Within HSE06, CuTaO3 (space group C2/m) is found to have a computed lowest direct bandgap of 2.92 eV and a computed band gap including spin-orbit coupling of 2.85 eV. Measurements on CuTaO3 (R-3c) find a band gap of 2.23 eV (powder, diffuse reflectance).

Within HSE06, AgAuTeS3 (space group P2_1/c) is found to have a computed lowest direct bandgap of 1.70 eV and a computed band gap including spin-orbit coupling of 1.66 eV.

Ga4TiO8 (space group C2/m) was studied in r²SCAN, where its computed lowest direct bandgap equals 3.00 eV.

BiCuOSe (space group P4/nmm) was studied in HSE06, where its computed lowest direct bandgap equals 1.23 eV.

Within HSE06, KDyS2 (space group R-3m) (remark: 4f levels left out) is found to have a computed lowest direct bandgap of 3.97 eV and a computed band gap including spin-orbit coupling of 3.15 eV.

Within r²SCAN+U+rVV10, RbFeCl4 (space group Pnma) is found to have a computed lowest direct bandgap of 2.82 eV.

Ho3CrO6 (space group R-3) was studied in HSE06 (remark: 4f levels left out), where its computed lowest direct bandgap equals 5.07 eV.

ZnSiAsP (space group I2_12_12_1) was studied in r²SCANh, where its computed lowest direct bandgap equals 1.95 eV, its computed band gap including spin-orbit coupling equals 1.85 eV, its density equals 4.12 g/cm³ and its energy relative to competing phases equals 8 meV per atom.

orthorhombic K2SO4 was studied in HSE06, where its computed lowest direct bandgap equals 7.37 eV.

Within HSE06, Sc2Zr5O13 (space group R3) is found to have a computed lowest direct bandgap of 5.56 eV.

Cu2B2SeS3 (space group C2) was studied in HSE06, where its computed lowest direct bandgap equals 2.56 eV, its density equals 4.54 g/cm³ and its energy relative to competing phases equals 7 meV per atom.

AgInTe2 (space group I-42d) (spin polarization neglected) was studied in r²SCAN+rVV10, where its computed lowest direct bandgap equals 0.54 eV. Experimentally, AgInTe2 (I-42d) has a smallest direct gap of 1.12 eV (300 K, absorption).

Ba3Ge4Ta6O26 (space group P-62m) was studied in HSE06, where its computed lowest direct bandgap equals 4.56 eV.

Within HSE06, InSiS3 (space group R-3) is found to have a computed lowest direct bandgap of 2.87 eV.

Cd2PbAs4 (space group Pnma) was studied in HSE06, where its computed lowest direct bandgap equals 0.21 eV.

Within HSE06, ordered GeSe0.25S0.75 (space group P-1) is found to have a computed lowest direct bandgap of 1.69 eV and a computed band gap including spin-orbit coupling of 1.64 eV.

Within HSE06+D3, SrGa2As2O7 (space group R32) is found to have a computed lowest direct bandgap of 5.54 eV, a computed band gap including spin-orbit coupling of 5.38 eV, a density of 4.27 g/cm³ and an energy relative to competing phases of 32 meV per atom.

Within HSE06, KNa2ErI6 (space group C2) (remark: 4f levels left out) is found to have a computed lowest direct bandgap of 4.50 eV.

Al4V2O9 (space group P-3c1) was studied in r²SCANh, where its computed lowest direct bandgap equals 1.83 eV, its density equals 4.35 g/cm³ and its energy relative to competing phases equals 36 meV per atom.

Within r²SCAN+rVV10, Ag2Ga2Te3Se (space group C2) is found to have a computed lowest direct bandgap of 0.77 eV.

MgGeAs2 (space group I-42d) was studied in r²SCAN, where its computed lowest direct bandgap equals 1.18 eV.

Within HSE06, TlTaBr3Cl3 (space group R3m) is found to have a computed lowest direct bandgap of 2.83 eV.

PrTeI (space group Pmmn) was studied in HSE06 (remark: 4f levels left out), where its computed lowest direct bandgap equals 2.42 eV and its computed band gap including spin-orbit coupling equals 2.13 eV.

Within HSE06, Sc6WO12 (space group R-3) is found to have a computed lowest direct bandgap of 4.83 eV.

trirutile Li2GeF6 was studied in HSE06, where its computed lowest direct bandgap equals 8.80 eV, its computed band gap including spin-orbit coupling equals 8.80 eV, its density equals 3.57 g/cm³ and its energy relative to competing phases equals -54 meV per atom.

Within HSE06, Cu2Ga2Te3S (space group C2) is found to have a computed lowest direct bandgap of 1.42 eV.

Sr2CuO3 (space group Immm) was studied in r²SCAN+U+rVV10, where its computed lowest direct bandgap equals 1.85 eV. Experiment gives it a band gap of 1.5 eV (single-chain cuprate).

Li3Al4O7(OH) (space group P1) (no spin) was studied in r²SCAN, where its computed lowest direct bandgap equals 5.07 eV.

Ag2MgGeS4 (space group I-4) was studied in HSE06, where its computed lowest direct bandgap equals 2.45 eV and its computed band gap including spin-orbit coupling equals 2.44 eV.

Within HSE06, CaLu2ZrN4 (space group Cmmm) is found to have a computed lowest direct bandgap of 1.11 eV and a computed band gap including spin-orbit coupling of 0.99 eV.

ordered W0.5Mo0.5O3 (space group Amm2) was studied in HSE06, where its computed lowest direct bandgap equals 3.00 eV, its computed band gap including spin-orbit coupling equals 2.87 eV, its density equals 5.56 g/cm³ and its energy relative to competing phases equals 3 meV per atom.

Mg6Se5S (space group C2/m) was studied in HSE06, where its computed lowest direct bandgap equals 2.89 eV and its computed band gap including spin-orbit coupling equals 2.65 eV.